monoclinic Fe2O(PO4) (space group No. 15) by r²SCAN+U → cell volume per atom 11.2 Å^3/atom; vs observed: volume 11.10 Å³/atom (diffraction)